Computed values

[LDA] CoPd3 (space group I4/mmm), (100) surface, 3.8 Å film: net magnetization = 0.80 μB per atom
[r2SCAN+SOC] Sc8As4S3 (space group C2/m), neutral As-on-S antisite (site 1 of 2), 30-atom cell: electronic density of states near the Fermi level (within about 0.4 eV) = 0.388 states/eV per atom
[PBEsol] MgHf4InN2 (space group P-6m2): electronic density of states near the Fermi level (within about 0.4 eV) = 0.431 states/eV per atom
[LDA] Sn3GeS3Se5 (space group P3m1): calculated HOMO-LUMO gap = 0.065 eV
[r2SCAN] Zr3FeCu (space group C2/m): electronic density of states near the Fermi level (within about 0.2 eV) = 0.914 states/eV per atom
[r2SCAN] CrPd8 (space group I4/mmm), (100) facet, 8.2 Å thin film (remark: not the ground state): vacuum work function = 4.68 eV
[r2SCAN] K3InBr4 (space group I4/mmm), (100) facet, 9.8 Å thin film: specific surface energy = 0.12 J/m^2
[PET-OMAD-S (machine-learned potential)] Ca2Rh6B (space group Fm-3m), (111) facet, 4.7 Å thin film: specific surface energy = 1.48 J/m^2
[optB86b-vdW] Hf4ZrS10 (space group C2/m), atomically thin sheet, 2 monolayers: conduction band minimum below the vacuum level = 5.34 eV
[TM] SnSi3C (space group Cm), neutral Sn vacancy (4-fold site), vs. pure elements, 30 atoms/cell (remark: doubtful: it includes the strain energy of another functional's geometry): defect formation enthalpy ΔHf = -0.17 eV
[HSE06] La2NBi (space group P4/nmm), (100) facet, 11.9 Å thin film (remark: doubtful: it includes the strain energy of another functional's geometry): specific surface energy = 0.86 J/m^2
[HSE06] AuNi3Sn3 (space group Cm), (010) surface, 6.0 Å film: calculated Eg = 0.00 eV
[optB88-vdW] Zr3N2 (space group R-3c), (0001) surface, 10.4 Å film: electronic density of states near the Fermi level (within about 0.2 eV) = 0.762 states/eV per atom
[r2SCAN] Pt2ZnGe2 (space group P-3m1): volume = 16.8 A^3/atom
[r2SCAN] Pd3S2 (space group R32), (0001) facet, 10.3 Å thin film: avg. NN distance rNN = 2.307 Å, extent of the slab's atomic coordinates along the surface normal = 9.959 Å, shortest interatomic distance d_min = 2.262 Å
[PBEsol] SmAsTe (space group Pnma): electronic density of states near the Fermi level (within about 0.4 eV) = 2.567 states/eV per atom, spin polarization near the Fermi level = 87.34 %, largest on-site spin moment = 5.404 μB
[BEEF-vdW] Sc2Rh4Ag2B (space group I4/mmm): formation energy = -0.55 eV/atom
[r2SCAN] YHg3 (space group P63/mmc): volume = 23.4 A^3/atom [experiment: volume 22.56 Å³/atom (diffraction)]
[r2SCAN] Sc3CuAl2 (space group P4/mmm): c33 = 106.3 GPa, c44 = 80.33 GPa, VRH Poisson's ratio = 0.261, speed of sound (longitudinal, polycrystalline) = 6.328 km/s, vt (polycrystal) = 3.601 km/s, Debye temperature (elastic) = 449.9 K
[HSE06] MgCd4S5 (space group R3m): formation energy = -0.90 eV/atom
[HSE12s] SrMgIn3 (space group I-4m2): electronic density of states near the Fermi level (within about 0.4 eV) = 0.232 states/eV per atom
[HSE06] TiRhSi (space group Pnma), (100) facet, 12.4 Å thin film (remark: doubtful: it includes the strain energy of another functional's geometry): specific surface energy = 2.58 J/m^2
[rev-vdW-DF2] Pd2Si (space group P31m), Ge replacing Pd (4-fold site), 1/18 substitution: electronic density of states near the Fermi level (within about 0.4 eV) = 0.238 states/eV per atom
[r2SCAN+SOC] ScAg3Zn8 (space group P3m1): electronic density of states near the Fermi level (within about 0.4 eV) = 0.336 states/eV per atom
[PBEsol] Zr4C2SbS (space group P-6m2): volume = 16.3 A^3/atom
[PBEsol] ScHfCu (space group I4mm), neutral Hf-on-Sc antisite, 27-atom cell: electronic density of states near the Fermi level (within about 0.4 eV) = 1.082 states/eV per atom
[r2SCAN] Ge5Si (space group C2/m), (110) surface, 7.6 Å film, hydrogen-capped: surface energy γ relative to the bulk crystal and gas-phase H2 = 0.374 J/m^2
[HSE06] Ti3FeN (space group Cmcm), P substituting for N, 1 in 6: electronic density of states near the Fermi level (within about 0.4 eV) = 0.365 states/eV per atom
[r2SCAN] Hf3Co3Ga (space group Cmcm), neutral Hf vacancy (6-fold site), 42 atoms/cell: electronic density of states near the Fermi level (within about 0.4 eV) = 0.758 states/eV per atom
[HISS] anticotunnite Mg2Si, (001) facet, 4.0 Å thin film: calculated lowest direct bandgap = 0.407 eV [experiment: bulk Mg2Si (Fm-3m): smallest direct gap 2.17 eV (roughly, at 77 K, by reflectivity)]
[AM05] InAl4PAs4 (space group Imm2), Si replacing Al (site 2 of 4), 1/20 substitution (remark: doubtful: it includes the strain energy of another functional's geometry): substitution energy E_sub = 1.58 eV
[PBEsol] VIr3 (space group Pm-3m), (311) facet, 6.9 Å thin film: electronic density of states near the Fermi level (within about 0.2 eV) = 1.078 states/eV per atom